Simulation summary

3R-MoS2, free-standing 2D crystal, 4 layers thick by vdW-DF2 (remark: doubtful) => electron affinity 4.96 eV [lab value: MoS2 (P63/mmc): electron affinity 4 eV]
TiMo2ReS8 (space group Pmm2), neutral Ti_Mo (site 1 of 2), periodic cell with 24 atoms by optB88-vdW => density of states within about 0.4 eV of the Fermi level 0.308 states/eV per atom
RuAuGe2 (space group Pmn21) by PET-OMat-S (machine-learned potential) => volume 16.9 Å³ per atom
TaNbC (space group P3m1), neutral Ta_i, periodic cell with 27 atoms by r²SCAN => density of states within about 0.4 eV of the Fermi level 0.346 states/eV per atom
Ga2TeS (space group P-6m2) by PET-OMat-S+D3(BJ) (machine-learned potential) => bulk modulus 27 GPa
CaMnSi (space group P4/nmm) by RPBE => density of states within about 0.2 eV of the Fermi level 0.692 states/eV per atom, spin polarisation near the Fermi level -26.14 %, largest spin moment on one atom 2.166 μB [lab value: ordered moment 3.27 μB (powder, for Mn, neutron diffraction)]
MgSnN2 (space group P-6m2) by PBE (remark: doubtful) => density of states within about 0.2 eV of the Fermi level 0.047 states/eV per atom
ScYAlN3 (space group P3m1), (11-20) surface plane, 7.9-Å-thick slab by PBEsol => electron affinity 2.54 eV
HfGeO4 (space group Cmmm), (100) surface, 9.8 Å film by WC (remark: doubtful: it includes the strain energy of another functional's geometry) => surface energy 1.04 J/m²
Bi2Sb2S3Te2Se (space group Cm), free-standing 2D crystal, 2 layers thick by RPBE+D3 => mean electron mass 0.27 electron masses
HfSiC2 (space group P3m1), Al substituting for Si (site 1 of 2), 1 in 18 by PBEsol => substitution energy 1.14 eV
MnP-type RhGe, (0 0 1) surface plane, 6.5-Å-thick slab by r2SCAN+SOC (remark: doubtful: it includes the strain energy of another functional's geometry) => surface energy 1.69 J/m²